First-principles data

Task: estimate the PBE+D3(BJ) result for HfNbSnS6 in P3m1.
Answer: lattice constant a 3.539 Å and lattice constant c 17.28 Å

Task: estimate the r2SCAN result for C_B (7-fold site) in oP10-FeB4 (dopant: C, 3.12%).
Answer: lattice constant a 4.550 Å, lattice constant b 5.242 Å, lattice constant c 2.980 Å, mean distance from the doped site to its 7 nearest neighbours 1.901 Å and change in volume per atom -0.141 %

Q: What does PBE give for PdNiGeSi in P21/m?
A: The lattice constant a is 5.488 Å, the lattice constant b is 3.449 Å, the lattice constant c is 6.114 Å, the density is 7.628 g/cm³, the mean distance to the nearest neighbour is 2.385 Å and the β of the conventional cell is 90.31 °.

Task: estimate the PBE result for rock-salt ZrN in Fm-3m.
Answer: lattice constant a 4.595 Å
In experiments on ZrN (Fm-3m), a = 4.57 Å (face-centred cubic, powder, X-ray diffraction).

Task: estimate the PBEsol result for Ba2TiPbO6 in Fm-3m.
Answer: lattice constant a 8.256 Å

Q: What does PBEsol give for a slab model of the (110) surface of MgIn (thickness ≈ 9 Å, indexed as {100} in the underlying cubic cell)?
A: The lattice constant a is 4.370 Å, the lattice constant b is 4.531 Å, the mean distance to the nearest neighbour is 3.147 Å and the height between the outermost atoms is 7.000 Å.

Q: What does PBE give for Au_Cd in CdCr2S4 in I41/amd (site fraction 1/4)?
A: The lattice constant a is 7.263 Å, the lattice constant c is 10.24 Å, the mean distance from the doped site to its 4 nearest neighbours is 2.463 Å and the change in volume per atom is -1.547 %.

Task: estimate the r2SCAN result for Al3As2Sb in I-4m2.
Answer: lattice constant a 4.136 Å and lattice constant c 17.51 Å

Task: estimate the PBE result for Pd substituting for Ag (next to 10 Ag and 2 Al) in AgAl in P2/m (1 in 16).
Answer: lattice constant a 5.060 Å, lattice constant b 2.951 Å, lattice constant c 9.211 Å, mean distance from the doped site to its 12 nearest neighbours 2.879 Å and change in volume per atom -0.607 %

Q: What does PBE+D3(BJ) give for beta-BiI?
A: The lattice constant a is 14.56 Å, the lattice constant b is 4.372 Å and the lattice constant c is 10.48 Å.
Experiment gives it a = 14.213, b = 4.423, c = 19.939 Å (single crystal, 295 K, single-crystal X-ray diffraction, on the paper's own axes).

Task: estimate the PBE result for Sn substituting for Si (4-fold site) in Si5C4Ge in I-4 (1 in 20).
Answer: lattice constant a 7.325 Å, lattice constant c 4.665 Å, mean distance from the doped site to its 4 nearest neighbours 2.182 Å and change in volume per atom 2.340 %

Task: estimate the PBE result for pyrite-type PtSb2 in Pa-3.
Answer: lattice constant a 6.551 Å, density 10.36 g/cm³, mean distance to the nearest neighbour 2.716 Å and shortest distance between two atoms 2.716 Å
Experiment gives it a = 6.428 Å and a density of 10.97 g/cm³ (geversite, X-ray density).